DFT results

AgVF6 [P42nm] by r2SCAN -> computed band gap on the k-point mesh, which may exceed the true gap (0 if below 0.1 eV) 1.21 eV
cubic SrRuO3 [Pm-3m], at 12 GPa by r2SCAN (remark: not the ground state) -> V/N 11.6 Å³ per atom; vs observed: SrRuO3 (Pnma) at ambient pressure: volume = 12.08 Å³/atom (diffraction)